At the r2SCAN+rVV10 level, NiAs-type TiSb (space group P63/mmc) shows an atomic volume of 22 Å³ per atom. Experimentally, it has a volume of 22.91 Å³/atom (diffraction).